Computed values

According to r2SCAN meta-GGA, PtCaSr2Ba [P4/mmm] has a plasma energy of 2.57 eV, a √⟨v_F²⟩ of 4.05 ×10⁵ m/s, a ρ_0λ product of 32.4 ×10⁻¹⁶ Ω m², a ħω_p,min of 2.42 eV, an ω_p,max of 2.85 eV and a ρλ product along the best axis of 26.7 ×10⁻¹⁶ Ω m².
According to r2SCAN+U, Ti5Mn3Ca3Sr5O24 [P1] has a mean atoms-in-molecules (AIM) charge on Sr of 1.62 e, a mean atoms-in-molecules (AIM) charge on Ca of 1.63 e, a mean atoms-in-molecules (AIM) charge on Mn of 2.02 e, a mean atoms-in-molecules (AIM) charge on Ti of 2.37 e and a mean atoms-in-molecules (AIM) charge on O of -1.29 e.
At the r2SCAN meta-GGA level, CoFe3Sc2 [R-3m] shows a plasma energy of 3.63 eV, a √⟨v_F²⟩ of 4.75 ×10⁵ m/s, a ρ_0λ product of 19.9 ×10⁻¹⁶ Ω m², a ħω_p,min of 3.60 eV, an ω_p,max of 3.69 eV and a ρλ product along the best axis of 19.3 ×10⁻¹⁶ Ω m².
According to r2SCAN shifted to the HSE06 gap, Sr2PbO8H8 [P21/c] has an absorption threshold for vertical transitions at α = 1 μm⁻¹ of 4.33 eV, a calculated absorption threshold measured from the band-gap energy of 0.12 eV, an absorption threshold for vertical transitions at α = 10 μm⁻¹ of 4.98 eV, a direct contribution to the absorption coefficient at 589 nm of 0.00 per μm and an ideal solar cell efficiency for a 0.5 μm thick absorber with direct absorption only of 0.0 %.
At the r2SCAN meta-GGA level, Y2Fe15Al2 [R-3m] shows an Y 4d contribution to N(E_F) in states per eV per Y atom of 0.44, a Fe 3d contribution to N(E_F) in states per eV per Fe atom of 0.53 and an Al 3p contribution to N(E_F) in states per eV per Al atom of 0.28.
Measurements on Mn3Ge (hexagonal, P63/mmc) find a bulk modulus of 66 GPa (resonant ultrasound spectroscopy). At the r2SCAN meta-GGA level, L12 Mn3Ge [Pm-3m] shows a slope of ln(magnetic moment) vs. ln(volume) of 0.92 and a bulk modulus B of 84.1 GPa.
According to r2SCAN meta-GGA, Al3Zn3CuPd2 [P-62m] has a Pd 4d contribution to N(E_F) in states per eV per Pd atom of 0.19, a Cu 3d contribution to N(E_F) in states per eV per Cu atom of 0.048, a Zn 3d contribution to N(E_F) in states per eV per Zn atom of 0.009 and an Al 3p contribution to N(E_F) in states per eV per Al atom of 0.29.
According to r2SCAN meta-GGA, ScMg2Ni [I4/mmm] has a 3d orbital population per Sc atom (occupied states) of 2.2, a barycentre of the filled part of the Sc 3d band referenced to the Fermi energy of -1.74 eV, a 3d orbital population per Ni atom (occupied states) of 9.0 and a barycentre of the filled part of the Ni 3d band referenced to the Fermi energy of -1.96 eV.